Pb2SSe2Zn (space group Imm2) was studied in HSE06, where its V/N equals 25 Å3/atom.
Within r²SCAN, AlGa2P3 (space group I-4m2) ((001)-plane biaxial strain: +3%, cell clamped out of plane) is found to have an average nearest-neighbor distance ⟨dNN⟩ of 2.409 Å, a shortest bond length from Al to its first coordination sphere of 2.408 Å and a largest Al–ligand distance in the first coordination shell of 2.408 Å.
Within MACE-MPA-0 (machine-learned potential), Ge2NbTiZr2 (space group P-4m2) is found to have a max. Γ phonon freq. (computed cell) of 264.6 cm^-1 and a formation energy referenced to the P4/nmm phases of ZrTiGe and ZrNbGe of -10.80 meV atom⁻¹.
Within PBEsol, BBaO3 (space group P1) (remark: doubtful) is found to have a harmonic mean of the directional hole effective masses of 3.485 m0.
ordered AlAs0.25Sb0.75 (space group Pmm2) was studied in r²SCAN, where its E_f equals -0.3 eV atom⁻¹.
Within r2SCAN+D4, orthorhombic MgN2Si (space group Pna2_1) (+0.8% biaxial strain parallel to (001)) is found to have a strain-induced change in total energy of 1.658 meV atom⁻¹ and an average in-plane stress (tensile positive) of 3.360 GPa.
Within evGW@r2SCAN, Al2CNOY (space group R-3m) is found to have a computed energy gap of 1.2 eV.
Au4Ti (space group I4/m) (+1.6% biaxial strain parallel to (110)) was studied in PET-OMAD-S (machine-learned potential), where its frequency of the lowest Γ-point optical mode (negative values denote imaginary frequencies) equals 70.24 cm^-1.
NSc2Sn (space group R-3m) was studied in r2SCAN+D3(BJ)-ATM, where its E_f equals -1.5 eV atom⁻¹.
AlV2 (space group I4/mmm) was studied in LDA, where its V/N equals 13 Å3/atom.
Within r²SCAN, CdPb4S3Se2 (space group I4mm) is found to have a computed direct band gap of 0.894 eV.
Within r²SCAN, As2CsTa (space group I-42d) (remark: without LO-TO splitting) is found to have a highest phonon wavenumber at q = 0 (without LO–TO splitting) of 320 cm^-1.
TiNb2RuN2 (space group Imm2) was studied in SevenNet-0 (machine-learned potential), where its E_f equals -0.7 eV atom⁻¹.
Within PBEsol, RbMg4P2As (space group P4/mmm) (+2.4% uniaxial strain along [100]) is found to have a strain-induced change in total energy of 3.528 meV atom⁻¹ and a longitudinal stress in uniaxial tension (+) or compression (−) of 1.917 GPa.
Li2O4SbTl (space group I-42m) was studied in LDA, where its me* equals 0.94 m0.
Within PBEsol, Ag2Br6InSc (space group R3) is found to have a computed direct band gap of 1.997 eV.
Measurements on Ni2B (I4/mcm) at ambient pressure find a volume of 8.82 Å³/atom (diffraction). Ni2B (space group I4/mcm) (at 4.5 GPa) was studied in HSE06, where its V/N equals 8 Å3/atom.
Within r²SCAN, MgS2Se4Zn5 (space group Cm) (uniaxial strain ε = -1.5% along [001]) is found to have a largest Se–ligand distance in the first coordination shell of 2.556 Å and an average strain perpendicular to the loading direction of 0.389 %.
Within PBEsol, C2Si2TaTi3 (space group Pmm2) is found to have a V/N of 13 Å3/atom.
Within PBEsol+DMFT, CoFe2 (space group I4/mmm) is found to have a largest persistent d-electron local moment in the paramagnet of 2.135 μB and a maximum instantaneous local moment of a d shell of 2.532 μB.
Within LDA, Pb3S2Se2Sn (space group C2/m) is found to have a transverse sound velocity vt of the polycrystalline aggregate of 2.119 km/s and a θD from the mean sound velocity of 238.7 K.
Within rev-vdW-DF2, CsLiHfBr4Cl2 (space group C2) (remark: doubtful) is found to have a me* of 2.48 m0.
Within HSE06, pyrochlore Lu2Ti2O7 (space group Fd-3m) (+1% uniaxial strain along [001], other dimensions held) is found to have a computed direct band gap of 4.321 eV.
Within r²SCAN, ordered Cd0.5Hg0.5Se (space group Cm) is found to have an a-axis lattice constant of 16.09 Å, a b-axis length of 4.360 Å, a cell parameter along the c axis of 7.531 Å, a ρ of 6.691 g/cc, an average nearest-neighbor distance ⟨dNN⟩ of 2.661 Å and a conventional-cell β of 117.8 degrees.
Se2Zr (space group R3m) (at the lattice parameters of MoSe2) was studied in r2SCAN+D3(BJ), where its average nearest-neighbor distance ⟨dNN⟩ equals 2.612 Å and its average nearest-neighbor distance at the 6-coordinate Zr site equals 2.614 Å.
ordered LaSb0.2P0.8 (space group Immm) was studied in r2SCAN+SOC, where its V/N equals 29 Å3/atom.
AgGeInO4 (space group I-4) was studied in r²SCAN (remark: doubtful), where its static dielectric constant equals 8.
GaNbO4 (space group I-4m2) was studied in HSE06, where its computed energy gap equals 3.2 eV.
Within Stillinger-Weber (force field), ordered ZnS0.375Se0.125Te0.5 (space group P3m1) is found to have a K0 of 91 GPa.
ordered In0.8Al0.2N (space group Imm2) ([010] axis strained by +2.4%, remaining dimensions unchanged) was studied in PBEsol, where its frequency of the lowest Γ-point optical mode (negative values denote imaginary frequencies) equals 80.40 cm^-1.
Within LDA, Cs2HgSiSe4 (space group I-4) is found to have a V/N of 31 Å3/atom.
ordered In0.8Ga0.2P (space group I-4) ([100] axis strained by -4.5%, remaining dimensions unchanged) was studied in PBEsol, where its strain-induced change in total energy equals 17.50 meV atom⁻¹ and its longitudinal stress in uniaxial tension (+) or compression (−) equals -5.248 GPa.